DFT results

Q: What does PET-OMat-S (machine-learned potential) give for a neutral W vacancy (V_W) (site 2 of 2) in MoTa4W3 (Pmmm, orthorhombic) (32-atom cell, from the pure elements)?
A: The formation enthalpy is 3.20 eV.

Task: estimate the mBEEF result for CaNiSb2(100) (P4/nmm, tetragonal) (8.6 Å film) (remark: doubtful: it includes the strain energy of another functional's geometry).
Answer: surface energy per unit area 0.62 J/m^2

Task: estimate the MS1 result for a neutral interstitial B atom (B_i) in Au4SbSr (F-43m, cubic) (24-atom cell).
Answer: electronic DOS in a window of about ±0.4 eV centered on the Fermi energy 0.291 states/eV per atom

Q: What does PBEsol give for Nb2RuSi2 (P4/mbm, tetragonal)?
A: The bulk modulus K is 219 GPa.

Q: What does PET-MAD-S 1.6+D3(BJ) (machine-learned potential) give for Li4V4Os4Sn3Pb (P-43m)?
A: The polycrystalline transverse sound velocity is 1.613 km/s and the Debye temperature (elastic) is 222.0 K.

Task: estimate the PBEsol result for a neutral Cu-on-Al antisite defect (Cu_Al) in Al2Cu3Y (Cmcm, orthorhombic) (24-atom cell, from the pure elements).
Answer: formation enthalpy 0.61 eV

Q: What does HSE06 give for Al substituting for Ge in Sr2Rh5Ge4 (Fmmm) (1 in 12)?
A: The substitution energy E_sub is -0.35 eV.

Task: estimate the r2SCAN+D3(BJ) result for a sheet of Bi2O2ClBr (P4mm) (1 layer).
Answer: ionization potential 7.59 eV

Task: estimate the r²SCAN result for Bi substituting for Hf (Bi_Hf) in Co2HfSi2 (I4/mmm, tetragonal) (1 in 5).
Answer: electronic DOS in a window of about ±0.4 eV centered on the Fermi energy 0.515 states/eV per atom

Q: What does r²SCAN give for Al3HfNi4 (R-3m, rhombohedral)?
A: The electronic DOS in a window of about ±0.4 eV centered on the Fermi energy is 0.504 states/eV per atom.

Q: What does r²SCAN give for a neutral P vacancy (V_P) (4-fold site) in BaCu2P2 (P4/nmm, tetragonal) (30-atom cell)?
A: The mean outward NN displacement Δr around the defect is 0.193 Å and the largest displacement of a host atom is 0.198 Å.

Q: What does SOGGA give for Co2CuNb2 (P4/mbm, tetragonal)?
A: The electronic DOS in a window of about ±0.4 eV centered on the Fermi energy is 0.859 states/eV per atom.

Task: estimate the SevenNet-0 (machine-learned potential) result for Hf6MnZn5 (Immm).
Answer: cell volume per atom 17.7 A^3/atom

Q: What does HSE06 give for HgIr2Mo (P4/mmm, tetragonal)?
A: The elastic stiffness c33 is 343.1 GPa, the elastic stiffness c44 is 95.13 GPa, the polycrystalline Poisson's ratio ν (Hill average) is 0.303, the polycrystalline longitudinal sound velocity is 4.609 km/s, the polycrystalline transverse sound velocity is 2.452 km/s and the Debye temperature (elastic) is 325.7 K.

Task: estimate the r2SCAN+rVV10 result for BaBe2N2(101) (I4/mcm, tetragonal) (4.7 Å film) (remark: doubtful: it includes the strain energy of another functional's geometry).
Answer: surface energy per unit area 0.98 J/m^2

Task: estimate the r²SCAN result for a neutral Mg vacancy (site 2 of 2) in Mg2Cd4HgSe7 (R3m) (42-atom cell).
Answer: mean outward NN displacement Δr around the defect 0.027 Å and largest displacement of a host atom 0.085 Å

Q: What does HSEsol give for Ge substituting for Se (Ge_Se) in 2H beta-gallium selenide (1 in 16) (remark: doubtful)?
A: The computed max. energy gap near E_F is 0.726 eV.
Measurements on undoped GaSe (P63/mmc) find a band gap of 1.94 eV (photoconductivity onset).

Q: What does PBEsol give for Au3Bi2In2(001) (C2/m, monoclinic) (17.2 Å film)?
A: The computed energy band gap is 0.00 eV.

Q: What does r2SCAN+rVV10 give for a neutral Pd vacancy (V_Pd) (site 2 of 5) in MgMnPd14 (P4/mmm, tetragonal) (32-atom cell)?
A: The electronic DOS in a window of about ±0.4 eV centered on the Fermi energy is 0.987 states/eV per atom, the electron spin polarization in an energy window around E_F is -15.81 %, the net magnetic moment of the simulation cell (spin only) is 15.23 μB and the largest on-site spin moment is 4.273 μB.

Q: What does r²SCAN give for Sn substituting for Al (site 1 of 4) in InAl4P2As3 (Imm2) (1 in 12)?
A: The substitution energy E_sub is 2.24 eV.

Q: What does HSE06 give for Br substituting for Se (Br_Se) (site 3 of 4) in GeSb4Se7 (P-3m1, trigonal) (1 in 28)?
A: The computed max. energy gap near E_F is 0.255 eV and the computed E_gap (HOMO-LUMO) is 0.000 eV.

Q: What does MACE-MPA-0 (machine-learned potential) give for B4DyW (Pbam, orthorhombic)?
A: The cell volume per atom is 10.5 A^3/atom.

Q: What does PBEsol give for C4NbTa2W(110) (P4mm, tetragonal) (11.1 Å film)?
A: The work function Φ is 3.93 eV.

Q: What does rev-vdW-DF2 give for a neutral Pd vacancy (4-fold site) in Y2Pd3AgAl4 (P-4m2) (30-atom cell, from the pure elements) (remark: doubtful: it includes the strain energy of another functional's geometry)?
A: The formation enthalpy is 2.19 eV.

Task: estimate the r2SCAN+rVV10 result for Sr substituting for Ba (Sr_Ba) (10-fold site) in Ba4Br6O (P63mc, hexagonal) (1 in 16) (remark: doubtful: it includes the strain energy of another functional's geometry).
Answer: substitution energy E_sub 0.36 eV

Task: estimate the HSE06 result for MgPd4Sn2Y(11-20) (R-3m, rhombohedral) (4.6 Å film) (remark: doubtful: it includes the strain energy of another functional's geometry).
Answer: surface energy per unit area 0.95 J/m^2

Q: What does PBEsol give for O substituting for N in Ti3InN (Pm-3m) (1 in 8)?
A: The computed E_gap (HOMO-LUMO) is 0.000 eV.

Task: estimate the r²SCAN result for zirconium germanate (I41/amd, tetragonal).
Answer: E_form -2.83 eV per atom

Task: estimate the LDA result for a neutral Te vacancy (V_Te) (next to 3 Mo) in Mo3S4Te4W (Pmm2, orthorhombic) (24-atom cell).
Answer: computed E_gap (HOMO-LUMO) 0.000 eV

Task: estimate the HSE06 result for CdS2SeZn2 (Cmc21, orthorhombic).
Answer: E_form -0.86 eV per atom

Task: estimate the r²SCAN result for As substituting for Ge (As_Ge) (site 1 of 2) in CGe2Si3 (P3m1, trigonal) (1 in 8).
Answer: electronic DOS in a window of about ±0.4 eV centered on the Fermi energy 0.116 states/eV per atom

Q: What does r²SCAN give for a neutral Ni-on-Pd antisite defect (Ni_Pd) (next to 4 Ni, 4 Pd and 4 Sn) in Ni3Pd3Sn2 (Pmmm, orthorhombic) (32-atom cell, from the pure elements)?
A: The formation enthalpy is 0.59 eV.